With r²SCAN+D3(BJ), we obtain for InB5N6 in P-62m a lattice constant a of 4.635 Å, a lattice constant c of 6.652 Å, a density of 3.394 g/cm³, a mean distance to the nearest neighbour of 1.513 Å, a shortest distance from B to its first shell of neighbours of 1.392 Å and a longest distance from B to its first shell of neighbours of 1.546 Å.
Calculations on triclinic AlErFeIn$_3$ in P$\bar{1}$ with PBE yield a lattice constant a of 4.397 Å, a lattice constant b of 7.161 Å and a lattice constant c of 8.468 Å.
With PBE+D3(BJ), we obtain for Bi6TeSe5 in P3m1 a lattice constant a of 4.259 Å, a lattice constant c of 22.79 Å, a density of 8.239 g/cm³, a mean distance to the nearest neighbour of 2.954 Å, a shortest distance from Bi to its first shell of neighbours of 2.876 Å and a longest distance from Bi to its first shell of neighbours of 3.407 Å.
With PBE, we obtain for orthorhombic CoErGe$_2$Tb$_2$ in Pnma a lattice constant a of 11.52 Å, a lattice constant b of 4.127 Å and a lattice constant c of 11.19 Å.
Calculations on monoclinic GeRu$_2$Si in P2$_1$ (under uniaxial strain of +0.75% in the [010] direction) with PBE yield a lattice constant a of 4.795 Å, a lattice constant b of 4.853 Å, a lattice constant c of 4.811 Å, a density of 8.987 g/cm³, a mean distance to the nearest neighbour of 2.426 Å and a shortest distance from Ru to its first shell of neighbours of 2.411 Å.
Calculations on tetragonal Al$_3$La$_2$O$_9$Y in P4/mmm with r2SCAN yield a lattice constant a of 3.753 Å, a lattice constant c of 11.26 Å, a density of 6.196 g/cm³ and a mean distance to the nearest neighbour of 2.021 Å.
Calculations on tetragonal CsO$_{12}$Os$_4$Rb in I$\bar{4}$m2 (biaxial ε$_∥$ = -3%, (001) plane) with PBEsol yield a lattice constant a of 6.942 Å, a lattice constant c of 10.35 Å, a density of 7.801 g/cm³, a mean distance to the nearest neighbour of 2.005 Å, a shortest distance from O to its first shell of neighbours of 1.844 Å and a strain normal to the (001) plane of 2.355 %.
Calculations on rhombohedral Al$_2$NP in R3m (biaxial ε$_∥$ = +1.5%, (0001) plane) with PBEsol yield a lattice constant a of 3.497 Å, a lattice constant c of 17.30 Å, a density of 2.690 g/cm³, a mean distance to the nearest neighbour of 2.036 Å, a shortest distance from Al to its first shell of neighbours of 1.901 Å and a longest distance from Al to its first shell of neighbours of 2.081 Å.
Calculations on R-Nb2O5 in C2/m with PBEsol yield a lattice constant a of 12.87 Å, a lattice constant b of 3.822 Å, a lattice constant c of 3.957 Å, a density of 4.535 g/cm³, a mean distance to the nearest neighbour of 1.860 Å and a β of the conventional cell of 90.65 °. Experiment gives Nb2O5 (phase not stated) a density of 4.46 g/cm³.
Calculations on tetragonal BiCa$_2$ in I4/mmm with PBE yield a lattice constant a of 4.868 Å, a lattice constant c of 17.03 Å, a density of 4.759 g/cm³ and a mean distance to the nearest neighbour of 3.276 Å. Experiment gives it a = 4.72, c = 16.54 Å (X-ray diffraction).
With PBEsol, we obtain for rhombohedral Ag$_3$AsO$_3$ in R3c (biaxial ε$_∥$ = +2%, (0001) plane) a lattice constant a of 8.164 Å, a lattice constant c of 10.20 Å, a density of 7.556 g/cm³, a mean distance to the nearest neighbour of 1.976 Å, a shortest distance from Ag to its first shell of neighbours of 2.233 Å and a longest distance from Ag to its first shell of neighbours of 2.574 Å.
Calculations on orthorhombic Ag$_2$CuNi$_3$Sn$_2$ in Pmm2 (biaxial ε$_∥$ = +2%, (001) plane) with r2SCAN yield a lattice constant a of 4.255 Å, a lattice constant b of 4.312 Å, a lattice constant c of 6.458 Å, a density of 9.708 g/cm³, a mean distance to the nearest neighbour of 2.608 Å and a shortest distance from Ag to its first shell of neighbours of 2.695 Å.
With PBE, we obtain for InGaAlN3 in I4mm a lattice constant a of 2.963 Å, a lattice constant c of 15.34 Å, a density of 6.250 g/cm³ and a mean distance to the nearest neighbour of 2.016 Å.
With LDA, we obtain for InGaAl2O6 in Cm (+1% biaxial strain in the (001) plane) a lattice constant a of 11.47 Å, a lattice constant b of 3.014 Å, a lattice constant c of 6.125 Å, a density of 5.439 g/cm³, a mean distance to the nearest neighbour of 1.866 Å and a shortest distance from O to its first shell of neighbours of 1.744 Å.
With PBE, we obtain for PbNbCSn in P3m1 (at 2 GPa) a lattice constant a of 3.398 Å, a density of 8.487 g/cm³, a mean distance to the nearest neighbour of 2.308 Å and a change in volume of -4.955 %.
Calculations on monoclinic La$_8$MnNi$_3$O$_{17}$ in C2 with PBE+U yield a lattice constant a of 11.31 Å, a lattice constant b of 11.15 Å, a lattice constant c of 6.852 Å and a β of the conventional cell of 114.2 °.
With PBE, we obtain for tetragonal Al$_6$Co$_2$Pt in P4/mmm (external pressure of 4 GPa) a lattice constant a of 4.147 Å, a lattice constant c of 8.078 Å, a density of 5.676 g/cm³ and a mean distance to the nearest neighbour of 2.451 Å.
With r2SCAN, we obtain for In4Ga3P6As in Cm a lattice constant a of 17.73 Å, a lattice constant b of 4.052 Å, a lattice constant c of 9.945 Å, a density of 4.662 g/cm³, a mean distance to the nearest neighbour of 2.436 Å and a β of the conventional cell of 112.1 °.
Calculations on FeGe2 in Fmmm with PBEsol yield a lattice constant a of 4.883 Å, a lattice constant b of 8.232 Å, a lattice constant c of 8.247 Å, a density of 8.059 g/cm³, a mean distance to the nearest neighbour of 2.491 Å and a shortest distance from Ge to its first shell of neighbours of 2.515 Å. Experimentally, FeGe2 (tetragonal, I4/mcm) has a density of 7.7 g/cm³.
With PBEsol, we obtain for CoCuAl3 in I4mm (+1% biaxial strain in the (001) plane) a lattice constant a of 2.868 Å, a lattice constant c of 15.80 Å, a density of 5.199 g/cm³, a mean distance to the nearest neighbour of 2.497 Å, a shortest distance from Co to its first shell of neighbours of 2.452 Å and a longest distance from Co to its first shell of neighbours of 2.455 Å.
Calculations on theta-TaN in P-6m2 with PBEsol yield a lattice constant a of 2.926 Å, a lattice constant c of 2.873 Å, a density of 15.19 g/cm³, a mean distance to the nearest neighbour of 2.218 Å, a shortest distance from N to its first shell of neighbours of 2.218 Å and a longest distance from N to its first shell of neighbours of 2.218 Å. As measured, TaN (P-6m2) has a = 2.933, c = 2.864 Å (WC type, formed under pressure). As measured, TaN (phase not stated) has a density of 14 g/cm³.
With PBE+D3(BJ), we obtain for orthorhombic MoS$_8$W$_3$ in Imm2 (biaxial ε$_∥$ = +1.6%, (001) plane) a lattice constant a of 3.203 Å, a lattice constant b of 24.61 Å, a lattice constant c of 5.439 Å, a density of 7.002 g/cm³, a mean distance to the nearest neighbour of 2.402 Å and a shortest distance from Mo to its first shell of neighbours of 2.403 Å.
With PBEsol, we obtain for orthorhombic cadmium selenite in Pnma (biaxial ε$_∥$ = +2.4%, (010) plane) a lattice constant a of 6.419 Å, a lattice constant b of 7.835 Å, a lattice constant c of 5.441 Å, a density of 5.811 g/cm³, a mean distance to the nearest neighbour of 1.848 Å and a shortest distance from Se to its first shell of neighbours of 1.734 Å. In experiments on CdSeO3 (Pnma), a = 6.277, b = 8.085, c = 5.294 Å (298 K, diffraction, on the paper's own axes).
With LDA, we obtain for tetragonal strontium aluminum niobate in P4/mmm a lattice constant a of 3.891 Å, a lattice constant c of 7.702 Å, a density of 5.569 g/cm³ and a mean distance to the nearest neighbour of 2.059 Å.